DFT results

- Ga3AlN2P2(010) (Cm), 7.0 Å thick film: LDA electron affinity (EA) 4.03 eV
- GeSb2SeTe3 (R3m), two-dimensional structure, 1 layer thick: rev-vdW-DF2 (remark: doubtful) electron affinity (EA) 5.01 eV
- Cd5Se2Te3(100) (I-4m2), 6.7 Å thick film: PBEsol+D3 electron affinity (EA) 3.91 eV
- HfZrS2Se2 (P2/m), sheet, 1 layer: PBE0@PBE electron affinity (EA) 4.51 eV
- W4SeS7, neutral S-site vacancy (VS) (site 3 of 3) in a sheet, calculated in a cell of 36 atoms: PBEsol (remark: doubtful) electron affinity (EA) 4.41 eV
- ZrO2, (100) film, about 9 Å thick, with Sn for the outermost Zr: WC electron affinity (EA) 5.23 eV
- PbSnSSe(11-20) (R3m), 6.3 Å thick film: HSE06@PBE electron affinity (EA) 3.84 eV
- MoWS4 (Cm), two-dimensional structure, 3 layers thick: HSE06@PBE (remark: doubtful) electron affinity (EA) 3.73 eV
- Sr2PH (P3m1), (11-20) surface, 8.8 Å film: HSE06 electron affinity (EA) 1.71 eV
- sodium telluride(111) (Fm-3m), 8.4 Å thick film: PBEsol electron affinity (EA) 2.00 eV
- GaAl2P3(100) (I-4m2), 5.8 Å thick film: PBE+D3 electron affinity (EA) 4.93 eV
- galena (lead sulfide), (001) slab, 18.0 Å thick film: r2SCAN electron affinity (EA) 3.20 eV; vs measured: PbS (Fm-3m): electron affinity = 4.6 eV (300 K)
- SnGeTe2, two-dimensional structure: PBEsol (remark: doubtful) electron affinity (EA) 3.26 eV
- Mg3H2Cl4(100) (I4/mmm), 3.6 Å thick film: PBEsol electron affinity (EA) 3.11 eV
- SnZnS2 (R3m), sheet, 2 layers: rev-vdW-DF2 (remark: doubtful) electron affinity (EA) 4.51 eV
- In2SeS (P3m1), two-dimensional structure, 4 layers thick: HSE06@PBE (remark: doubtful) electron affinity (EA) 5.00 eV
- 3R-tungsten disulfide, two-dimensional structure, 2 layers thick: PBE+D3(BJ) (remark: doubtful) electron affinity (EA) 3.84 eV
- M'-yttrium tantalate(010), 16.3 Å thick film: PBEsol electron affinity (EA) 3.52 eV
- B1 lead telluride(001), 9.6 Å thick film: r2SCAN electron affinity (EA) 3.57 eV; vs measured: PbTe (Fm-3m): electron affinity = 4.6 eV (photoemission)
- TlGaPAs(11-20) (P3m1), 8.2 Å thick film: LDA electron affinity (EA) 4.23 eV
- InAl4Sb5(11-20) (R3m), 6.7 Å thick film: r2SCAN electron affinity (EA) 4.77 eV
- wurtzite aluminum arsenide(10-10) (P6_3mc), 7.0 Å thick film: r2SCAN electron affinity (EA) 3.72 eV; vs measured: AlAs (F-43m): electron affinity = 3.5 eV (approximate value)
- chalcopyrite CuTlSe2(110), 8.3 Å thick film: revPBE electron affinity (EA) 4.56 eV
- MgZnSe2(10-10) (R-3m), 6.6 Å thick film: PBEsol electron affinity (EA) 4.60 eV